First-principles data

At the GGA-PBEsol level, InGa<sub>2</sub>N<sub>3</sub> (space group Imm2, No. 44) shows a formation energy of -0.36 eV atom⁻¹.
At the r²SCAN+rVV10 level, ZrTi<sub>2</sub>S<sub>5</sub>Se (space group Cm, No. 8) (constrained to the ZrSn<sub>2</sub>S<sub>5</sub>Se lattice) (remark: without LO-TO splitting) shows a top zone-centre optical mode of 340 cm⁻¹.
According to SevenNet-l3i5 (machine-learned potential), ordered PtSi<sub>0.75</sub>Ge<sub>1.25</sub> (space group P-43m, No. 215) has an atomic volume of 17.3 Å3/atom.
At the PET-OMat-S (machine-learned potential) level, In2Al3P2Sb3 (space group R3m) (at 0.5 GPa) shows an atomic volume of 28.3 Å3/atom.
According to rev-vdW-DF2, As<sub>2</sub>Se<sub>3</sub> (arsenic triselenide) (space group P-3m1, No. 164) (+2.4% isotropic strain within the (0001) plane) has a theoretical electronic band gap of 0.21 eV. When unstrained As2Se3 (amorphous) is measured, the optical gap is 1.8 eV (300 K, optical absorption).
At the GGA-PBEsol level, Ca2Zn2GeSn (space group P-6m2) shows a mean density of states in a window of roughly ±0.2 eV centred on E<sub>F</sub> of 0.194 states/eV per atom, a G<sub>Hill</sub> of 35.26 GPa, an isotropic Young's modulus in the Voigt–Reuss–Hill (VRH) scheme of 84.86 GPa, a C11 of 133.4 GPa, a C12 of 37.06 GPa and a C13 of 31.73 GPa.
At the r²SCAN level, CaAg<sub>2</sub>P (space group Cm, No. 8) shows an atomic volume of 22.3 Å3/atom.
According to TM, orthorhombic iron diselenide (P = 8 GPa) has an atomic volume of 15.3 Å3/atom. In experiments on FeSe2 (Pnnm) at ambient pressure, the volume is 16.58 Å³/atom (diffraction).
At the HSE level, CdPb<sub>3</sub>Sn<sub>2</sub>S<sub>6</sub> (space group Pm, No. 6) shows a formation energy of -0.51 eV atom⁻¹.
At the r²SCAN level, zircon-type bismuth vanadate shows a unit-cell parameter a of 7.310 Å, a unit cell dimension c of 6.453 Å, a ρ<sub>calc</sub> of 6.240 g/cm3, a mean NN distance of 1.830 Å and an average distance between Bi and its 8 nearest neighbours of 2.449 Å. As measured, BiVO4 (I41/amd) has a = 7.3, c = 6.457 Å (zircon) and a density of 6.25 g/cm³ (dreyerite, X-ray).
According to r²SCAN+rVV10, Pt7Ni2 (space group P-31m) (at 5 GPa) (remark: doubtful) has a spin polarization ratio near the Fermi energy of -29.28 %.
According to GGA-PBEsol, Y2ScIn2 (space group Immm) has a lowest zone-centre optic mode frequency (negative when imaginary) of 50.10 cm⁻¹, an electron-phonon mass enhancement parameter λ of 0.400 and a conduction-electron mean free path at room temperature of 3.086 nm.
According to r²SCAN, NiAu<sub>4</sub>Cu (space group P4/mmm, No. 123) has an atomic volume of 15.3 Å3/atom.
According to HSE, CsRb2MgBr5 (space group Immm) (+1.5% biaxial strain in the (100) plane, other dimensions held) has a theoretical electronic band gap of 4.91 eV.
According to EAM (force field), MoNi<sub>5</sub> (space group P-62m, No. 189) has an atomic volume of 11.6 Å3/atom.
According to PBE0, Mg<sub>2</sub>Zn<sub>3</sub>SSe<sub>4</sub> (space group R3m, No. 160) ((10-10) in-plane biaxial strain of +1.6%, no out-of-plane cell relaxation) has a theoretical smallest valence-to-conduction band gap at the same k-point of 3.107 eV, a strain energy E<sub>s</sub> of 5.040 meV/atom and a direction-averaged in-plane stress σ<sub>ip</sub> (positive for tension) of 2.063 GPa.